Ti5Te4 (titanium telluride) (space group I4/m, tetragonal), external pressure of 0.5 GPa; r2SCAN; relative volume change -0.708 %
Ga2Al2P3Sb (space group R3m); PET-MAD-S 1.6 (machine-learned potential); Voigt–Reuss–Hill shear modulus 39.56 GPa; aggregate Young's modulus Y (VRH) 99.75 GPa; elastic stiffness c11 125.1 GPa; elastic stiffness c12 42.30 GPa; elastic stiffness c13 35.87 GPa; elastic stiffness c33 147.4 GPa
Y3P2 (yttrium phosphide) (space group R-3m, rhombohedral); r2SCAN; formation energy from the elements -1.47 eV per atom
YBiCu2Te4 (yttrium bismuth copper telluride) (space group P2/m, monoclinic); MACE-MPA-0+D3(BJ) (machine-learned potential); mean atomic volume 27.2 Å3/atom
Bi2Ge2S2Te3 (space group R3m, rhombohedral), +0.8% (0001) biaxial strain; r2SCAN+rVV10; orientationally averaged effective hole mass (harmonic average) 0.428 m0; strain energy per atom 0.849 meV/atom; direction-averaged in-plane stress σip (positive for tension) 0.655 GPa
Cd6S5Te (space group R3, rhombohedral), uniaxial strain ∥ [1-100]: +1%; EV93; orientationally averaged effective hole mass (harmonic average) 0.516 m0
Sr2IrO4 (strontium iridium oxide) (space group P4/mmm, tetragonal), -3% (100) biaxial strain; MACE-MPA-0 (machine-learned potential); mean atomic volume 16.0 Å3/atom; vs experimental value: unstrained Sr2IrO4 (I41/acd): volume = 13.89 Å³/atom (diffraction)
SrRuO3 (space group I4/mcm), at 3 GPa; PBEsol; mean atomic volume 11.7 Å3/atom; vs experimental value: SrRuO3 (Pnma) at ambient pressure: volume = 12.08 Å³/atom (diffraction)
Au3In4Mg2Sr2Zn (space group Cm, monoclinic); SevenNet-l3i5 (machine-learned potential); formation energy from the elements -0.47 eV per atom
USb2 (uranium antimonide) (space group P4/nmm, tetragonal), uniaxial strain ∥ [100]: +1.5%; WC; total magnetic moment per atom 0.00 μ_B/atom
intermetallic PtAu2Ni4 (space group Cmmm, orthorhombic); EAM (force field) (remark: without LO-TO splitting); top zone-centre optical mode 267 cm^-1
Sn9Si7 (space group P3m1); SCAN; near-Fermi-level density of states (DOS, window half-width ≈ 0.4 eV) 0.161 states/eV per atom
Ca2SnTe3 (space group P-3m1); MACE-MPA-0 (machine-learned potential); lowest optical phonon frequency at Γ (imaginary shown as negative) 43.31 cm^-1
W2Mo2SeTe7 (space group Cm), +2% biaxial strain in the (100) plane; r2SCAN+rVV10 (remark: doubtful: two programs disagree under rev-vdW-DF2); strain energy per atom 9.651 meV/atom
SnPtS4 (tin platinum sulfide) (space group C2/m, monoclinic); vdW-DF2; me* 0.72 m0
AlB2-type B2Ta (space group P6/mmm, hexagonal), keeping the MoB2 lattice; PET-OMat-S (machine-learned potential); bulk modulus B0 308 GPa; vs experimental value: B2Ta (AlB2-type hexagonal, P6/mmm): bulk modulus = 336.3 GPa (powder, equation of state from high-pressure X-ray diffraction)
intermetallic TiCo2Sn (space group P4/mmm, tetragonal), -0.5% (001) biaxial strain; MACE-MPA-0 (machine-learned potential); strain energy per atom 0.568 meV/atom; direction-averaged in-plane stress σip (positive for tension) -1.273 GPa
YN2 (yttrium nitride) (space group Fm-3m, cubic); LDA; near-Fermi-level density of states (DOS, window half-width ≈ 0.2 eV) 1.151 states/eV per atom; mean magnitude of the group velocity on the Fermi surface 3.793 10⁵ m/s
wurtzite-stannite Cu2S4SnZn, -1.2% (010) biaxial strain; PBEsol; strain energy per atom 2.556 meV/atom; direction-averaged in-plane stress σip (positive for tension) -1.635 GPa
intermetallic ZrAu2Al (space group P6_3/mmc, hexagonal), -2.4% (0001) biaxial strain; HSEsol; near-Fermi-level density of states (DOS, window half-width ≈ 0.2 eV) 0.434 states/eV per atom
Ni5PdGe3 (nickel palladium germanide) (space group Amm2, orthorhombic); PBEsol; near-Fermi-level density of states (DOS, window half-width ≈ 0.2 eV) 0.295 states/eV per atom
HfS2Te4Zr2 (space group Cm, monoclinic), -1.2% (001) biaxial strain; rev-vdW-DF2; near-Fermi-level density of states (DOS, window half-width ≈ 0.2 eV) 0.279 states/eV per atom; strain energy per atom 2.511 meV/atom; direction-averaged in-plane stress σip (positive for tension) -1.158 GPa
ordered CoGa0.8Al0.2 (space group P4/mmm, tetragonal), uniaxial strain ∥ [110]: -1.5%; r2SCAN; mean atomic volume 11.4 Å3/atom
ordered Cd0.5Hg0.5BeTe2 (space group I-42m, tetragonal); HSE06; unit-cell edge length a 6.006 Å; c-axis length 12.55 Å; density 6.171 g/cm^3; nearest-neighbor distance averaged over all atoms 2.571 Å
intermetallic Pd2Au3AgIn3 (space group P-62m, hexagonal), external pressure of 10 GPa; PBEsol; near-Fermi-level density of states (DOS, window half-width ≈ 0.2 eV) 0.296 states/eV per atom
intermetallic LaAuPb (space group P6_3mc, hexagonal), strained +2.25% in shear between [1-100] and [0001]; PBE0; theoretical band-gap energy 0.00 eV
CaZn (space group Pm-3m); vdW-DF3-opt2 (remark: doubtful: it includes the strain energy of another functional's geometry); formation energy from the elements -0.29 eV per atom
Mn2RuAuSb2 (space group P-4m2), +3% uniaxial strain along [110]; r2SCAN; near-Fermi-level density of states (DOS, window half-width ≈ 0.2 eV) 0.523 states/eV per atom; spin polarization around the Fermi energy 16.57 %; maximum spin magnetic moment on a single atom 4.065 Bohr magnetons; strain energy per atom 3.244 meV/atom; uniaxial stress σ (positive in tension) 1.726 GPa
SeSn3Te2 (space group P3m1, trigonal), P3m1-type order, 33% pairs of dissimilar atoms; HSE06 (remark: doubtful: it includes the strain energy of another functional's geometry); E_rel (reference: P-3m1 ordering, 33% unlike pairs) -0.058 meV/atom
SrAu2S2 (strontium gold sulfide) (space group P-3m1, trigonal); r2SCAN; theoretical band-gap energy 0.00 eV
Hf5Al2N3 (space group R-3m); PET-MAD-S 1.6 (machine-learned potential); bulk modulus B0 160 GPa
CH8N4O4Te (space group P-1, triclinic); rVV10; bulk modulus B0 18 GPa